First-principles data

K5RbS6 (space group Amm2, #38), -1.5% (100) biaxial strain by PET-MAD-S 1.6 (machine-learned potential) -> volume 30.6 Å³/atom
GeGa2Sb2S7 (space group P3m1, #156) by r2SCAN+rVV10 -> volume 21.1 Å³/atom
WMoN2Br2 (space group P-6m2, #187) by PBE -> volume 15.2 Å³/atom
AuGaO2 (space group P4mm, #99) by PBE+D3(BJ) -> volume 13.2 Å³/atom
PbRuO3 (space group Pm-3m, #221) by r2SCAN (remark: doubtful) -> volume 12.4 Å³/atom
ZrTi3Si2Ge2 (space group Pmm2, #25) by WC -> volume 16.0 Å³/atom
Gd3YNi4Sb4 (space group P-43m, #215), at 12 gigapascals by PBEsol -> volume 18.9 Å³/atom
YLuAl2O6 (space group P-3m1, #164), -1% (0001) biaxial strain by MACE-MPA-0 (machine-learned potential) -> volume 11.6 Å³/atom
Te (space group P3221) by rev-vdW-DF2 -> volume 35.5 Å³/atom
PbGeS2 (space group Pmc21, #26) by rev-vdW-DF2 -> volume 23.3 Å³/atom
Sn3Ge8C (space group Pm, #6) by revTPSS -> volume 23.7 Å³/atom
ZnWO3 (space group R-3c, #167) by PBEsol -> volume 10.5 Å³/atom
W3MoSe8 (space group Imm2, #44), -0.8% (010) biaxial strain by PBE+D3(BJ) -> volume 19.6 Å³/atom
ZnAl (space group Pm-3m, #221) by PBEsol -> volume 15.6 Å³/atom
Sn2SSe3 (space group P3m1, #156) by rev-vdW-DF2 -> volume 25.5 Å³/atom
wurtzite GaN, -0.75% (0001) biaxial strain by PBE -> volume 11.6 Å³/atom; vs measured: unstrained GaN (P63mc): volume = 11.52 Å³/atom (diffraction)
CdZnS2 (space group P-6m2, #187) by PBEsol -> volume 21.5 Å³/atom
CsLuSeTe (space group Pmm2, #25) by PBE -> volume 47.0 Å³/atom
NbTi3Si8 (space group Pmm2), -2% uniaxial strain along [100] by PBEsol -> volume 14.0 Å³/atom
GaAlN2 (space group P3m1, #156), uniaxially strained by +1% along [1-100] by PET-MAD-S 1.6 (machine-learned potential) -> volume 11.0 Å³/atom
Sr2TiCrO6 (space group P4/mmm, #123) by MACE-MPA-0 (machine-learned potential) -> volume 12.1 Å³/atom
Sn3Ge5 (space group Pm, #6), +1% (001) biaxial strain by PET-OMAD-S (machine-learned potential) -> volume 27.6 Å³/atom
PtSnS (space group P213) by CHGNet 0.3.0 (machine-learned potential) -> volume 20.2 Å³/atom
LaFeSi (space group P4/nmm), -3% uniaxial strain along [001] by PBEsol -> volume 18.8 Å³/atom
InGa2P3 (space group P63mc, #186) by r2SCAN -> volume 22.0 Å³/atom
lonsdaleite-type Sn, initially P63/mmc by r2SCAN -> volume 35.4 Å³/atom; vs measured: Sn (I41/amd): volume = 27.06 Å³/atom (298 K, diffraction)
InBi (space group P63mc) by PET-OMat-S (machine-learned potential) -> volume 40.3 Å³/atom; vs measured: InBi (P4/nmm): volume = 29.88 Å³/atom (diffraction)
1T-HfS2 (space group P-3m1) by rev-vdW-DF2 -> volume 21.9 Å³/atom
Ag (space group Fm-3m) by GFN1-xTB (tight binding) -> volume 18.9 Å³/atom; vs measured: volume = 17.06 Å³/atom (diffraction)
YAu2 (space group I4/mmm, #139) by r2SCAN -> volume 20.9 Å³/atom
rock-salt AgBr (space group Fm-3m, #225) by PBE+D4 -> volume 23.7 Å³/atom; vs measured: volume = 24.04 Å³/atom (diffraction)
Ni3Sn4 (space group C2/m, #12), +0.5% (001) biaxial strain by SevenNet-0 (machine-learned potential) -> volume 18.4 Å³/atom; vs measured: unstrained Ni3Sn4 (C2/m): volume = 17.86 Å³/atom (diffraction)